With r²SCAN+D4, we obtain for CdMgB4 in Cm a density of states within about 0.4 eV of the Fermi level of 0.203 states/eV per atom.

With LDA, we obtain for ZnMg7 in P-6m2 (remark: doubtful) a density of states within about 0.2 eV of the Fermi level of 0.296 states/eV per atom.

Calculations on MnGa2S2Se2 in P1 with HSE06 yield a calculated band gap of 2.8 eV.

With PBEsol, we obtain for Co5Mn4 in I4/mmm a density of states within about 0.2 eV of the Fermi level of 1.379 states/eV per atom, a spin polarisation near the Fermi level of 19.89 % and a largest spin moment on one atom of 2.298 μB.

Calculations on tetragonal tungsten bronze Nb5LaK2O15 in P4/mbm (biaxial ε_∥ = -1.2%, (001) plane) with PBEsol (remark: without LO-TO splitting) yield a top optical phonon of 933 cm-1.

Calculations on AlSeF in P-1 (in the AlTeF lattice) with HSE06+D3(BJ) yield a calculated band gap of 3.8 eV.

Calculations on C6Cl4S6Ru2 in C2/m (pressure: 2 GPa) with rVV10 yield a calculated smallest direct gap of 1.824 eV.

Calculations on InNa2H5 in P4/mmm with PBEsol yield a lowest optical phonon at the zone centre (negative if imaginary) of -448.9 cm⁻¹.

Calculations on OsS2Br12 in C2/m (at 1.5 GPa) with LDA yield a net moment of 0.1 μB/atom.

Calculations on SnTi3O8 in P2 (uniaxially strained by +1.5% along [100]) with GLLB-SC (remark: doubtful) yield a hole mass (harmonic mean over directions) of 3.038 m_e.

With rev-vdW-DF2, we obtain for C3Se2 in Cmce a hole mass (harmonic mean over directions) of 0.535 m_e.

With PBEsol, we obtain for In3P2As in I4/mmm a density of states within about 0.2 eV of the Fermi level of 0.512 states/eV per atom.

Calculations on Ni15CoFe4 in P4/mmm (uniaxially strained by -1% along [110]) with HISS yield a density of states within about 0.4 eV of the Fermi level of 0.170 states/eV per atom, a spin polarisation near the Fermi level of 7.11 % and a largest spin moment on one atom of 3.589 μB.

Calculations on rhombohedral AgBiSe2 in R-3m with HSE06+BSE yield a median energy of the optical transitions of 2.694 eV.

With LDA, we obtain for Al8Cu2Ni2W3Ru in Fmmm a density of states within about 0.4 eV of the Fermi level of 0.504 states/eV per atom.

Calculations on Sn4C3O in Cmmm with AM05 yield a calculated band gap of 0.0 eV.

With r2SCAN, we obtain for Sr2CoO3Cl in P4/nmm (spins alternating (100) planes) (remark: doubtful: the run may have ended in a false, metastable or unconverged electronic or spin state) a density of 4.873 g/cm³ and a mean distance to the nearest neighbour of 2.247 Å.

Calculations on COSe in R3m with QSGW yield a calculated band gap of 8.1 eV.

Calculations on HfZrS3 in C2/m with r2SCAN yield a density of states within about 0.2 eV of the Fermi level of 0.443 states/eV per atom.

With HSE06, we obtain for Hf3Mo2Se9Te in P3m1 a calculated band gap of 0.0 eV.

Calculations on PdCo2GeSi2 in P4/mmm with MACE-MPA-0 (machine-learned potential) (remark: doubtful: it relaxed to a cell whose proportions differ from the given one's by over 8%) yield an energy of formation of -0.2 eV/atom.

With PBEsol, we obtain for Gd3SbO3 in C2/m (remark: not the ground state) a volume of 19 Å³/atom. Experimentally, Gd3SbO3 (C2/m) has a volume of 19.30 Å³/atom (293 K, diffraction).

With DD-r²SCANH, we obtain for C6H12Bi2O8 in P-1 a calculated smallest direct gap of 4.659 eV.

With M06-SX, we obtain for Y4CaSrO8 in Amm2 a calculated smallest direct gap of 5.225 eV.

With HSE06+D3(BJ), we obtain for Al2Cd2S2Se3 in P-3m1 (in the Mg2Al2S2Se3 lattice) a calculated band gap of 1.4 eV.

With PBEsol, we obtain for Ga4Fe3Mn in P4/mmm (in the MnFe3Al4 lattice) a net moment of 0.5 μB/atom.

Calculations on PbSnO3 (lead metastannate) in C2/m (biaxial ε_∥ = +1.5%, (001) plane) with r²SCAN+rVV10 yield an energy relative to the unstrained cell of 3.920 meV/atom and a mean in-plane stress, positive in tension of 2.914 GPa.

Calculations on FeTiN in P4/nmm with r2SCAN yield a net moment of 0.9 μB/atom.

With MACE-MPA-0 (machine-learned potential), we obtain for Fe2YGeP in I4mm ([110] axis strained by +2.4%, remaining dimensions unchanged) an energy relative to the unstrained cell of 5.505 meV/atom and a uniaxial stress, positive in tension of 4.830 GPa.

With HSE06, we obtain for Ta3HfBe8 in Fmmm a volume of 12 Å³/atom.

With PET-MAD-S 1.6 (machine-learned potential), we obtain for K4OBr2 in I4/mmm (+2% uniaxial strain along [110]) an energy relative to the unstrained cell of 0.738 meV/atom and a uniaxial stress, positive in tension of 0.394 GPa.

With PBEsol, we obtain for Zn2CaO3 in Pmmn a volume of 11 Å³/atom.